DFT results

The (311) face of InNi3 [Pm-3m] (6.7 Å film) was studied in HISS (remark: doubtful: it includes the strain energy of another functional's geometry), where its E_surf equals 0.74 J/m².
Neutral antisite Fe on the Pt sublattice (site 3 of 5) in Pt14FeTa [P4/mmm] (32-atom cell, from the pure elements) was studied in SevenNet-0 (machine-learned potential), where its defect formation enthalpy ΔHf equals -0.08 eV.
Within GGA-PBEsol, the (100) face of Hg2Cd3S3Se2 [C2] (4.7 Å film) is found to have an ionization energy of 5.77 eV.
Within HSE06+D3, a nanosheet of hafnium disulfide [R-3m] (1 layer) is found to have a computed lowest direct band-gap energy E_dir of 3.001 eV and a directional harmonic mean hole mass ⟨1/mh*⟩⁻¹ of 0.256 m₀.
A (100) slab of IrLa2Ge (about 11 Å thick (on the ordered crystal's own axes), with Y for the outermost La) was studied in rVV10, where its work function equals 3.77 eV.
Within GGA-PBEsol, N substituting for O in Ti6CO2 [P-31m] (1 in 6) is found to have an energy of substitution of 1.66 eV.
Within r²SCAN+D3(BJ)-ATM, GaTiZr2C [Cmcm] is found to have a computed band-gap energy of 0.00 eV.
The (11-20) face of Cu4NiCo [P3m1] (5.0 Å film) was studied in r²SCAN, where its total magnetic moment per atom equals 0.44 μ_B/atom.
Within HSE, the (100) surface of SrRhPdP2 [I-4m2] (4.1 Å film) is found to have a computed band-gap energy of 0.00 eV.
Within r²SCAN, Ni3ScB2 [Imma] is found to have a unit cell dimension a of 6.081 angstrom, a b lattice parameter of 8.348 angstrom and a length of lattice vector c of 4.797 angstrom.
Within MS1, Ba substituting for Ta in M-YTaO4 [C2/c] (1 in 4) is found to have a computed largest spacing between adjacent energy levels near the Fermi level of 2.387 eV and a computed HOMO-LUMO energy gap ΔEHL of 0.000 eV. When undoped YTaO4 (C2/c) is measured, the optical gap is 5.0 eV (single crystal, absorption edge from Tauc plots of polarized transmittance).
Within HLE16, N on the O site (2-fold site) in Hf2BiNaO6 [R3] (1 in 18) (remark: doubtful: differences from other cells or methods may come from unequal k-meshes, smearings or other settings) is found to have a largest single-site spin moment (m_max) of 0.632 μ_B.
Within GGA-PBEsol, Ca substituting for K in KLaO2 [P63/mmc] (1 in 8) is found to have an energy of substitution of 0.31 eV.
Within HSE, the (11-20) face of Ti4GeC2Bi [P-6m2] (7.9 Å film) is found to have a work function of 3.79 eV.
Within HSE, the (10-10) surface of Sr2CaO3 [P-3m1] (6.1 Å film) is found to have a computed lowest direct band-gap energy E_dir of 2.661 eV.
A neutral missing O atom (next to 2 Ti) in SnTi2Sr3O9 [P-3m1] (30-atom cell) was studied in HSE (remark: doubtful: the moment doesn't fit the electron count, so bands are partly filled on this k-mesh), where its computed largest spacing between adjacent energy levels near the Fermi level equals 2.587 eV, its computed HOMO-LUMO energy gap ΔEHL equals 0.000 eV, its total spin magnetic moment of the cell equals 1.5 μ_B and its largest single-site spin moment (m_max) equals 0.242 μ_B.
Within r²SCAN, CaPdCd [Pnma] is found to have an electronic density of states near the Fermi level (within about 0.4 eV) of 0.402 states/eV per atom.
N substituting for S (4-fold site) in Pd3S8 [R-3] (1 in 24) was studied in GGA-PBEsol, where its energy of substitution equals 1.44 eV.
Within r²SCAN+D3(BJ)-ATM, the (010) surface of Mg2Cd2S3Se [Cm] (4.1 Å film) is found to have a computed band-gap energy of 3.23 eV.
Within SevenNet-0 (machine-learned potential), Rb on the Ba site in Al2PdPtBa [Cmme] (1 in 6) is found to have an energy of substitution of 1.72 eV.
Vanadium on the Cr site in IrCrTi2 [Fm-3m] (25% V) was studied in PBEsol+DMFT, where its largest long-lived d-shell local moment in the paramagnetic state equals 1.553 μ_B and its largest unscreened (instantaneous) d-shell local moment equals 2.360 μ_B.
Within r²SCAN, a neutral missing H atom (site 2 of 2) in H2CuSeO5 [P-1] (36-atom cell) is found to have a total spin magnetic moment of the cell of 3 μ_B and a largest single-site spin moment (m_max) of 0.890 μ_B.
A (10-11) slab of Cr6Ta7 (about 8 Å thick, with Co for the outermost Cr) was studied in GGA-PBEsol, where its average nearest-neighbour interatomic distance equals 2.478 angstrom, its thickness d from the bottommost to the topmost atom equals 7.351 angstrom and its distance from a substituted site to the nearest host atom in the film equals 2.440 angstrom.
Si on the N site in ADP (H6PNO4) [I-42d] (1 in 4) was studied in rSCAN, where its computed largest spacing between adjacent energy levels near the Fermi level equals 5.722 eV and its computed HOMO-LUMO energy gap ΔEHL equals 0.000 eV. In experiments on undoped H6PNO4 (I-42d), the optical gap is 6.8 eV (approximate one-photon absorption edge).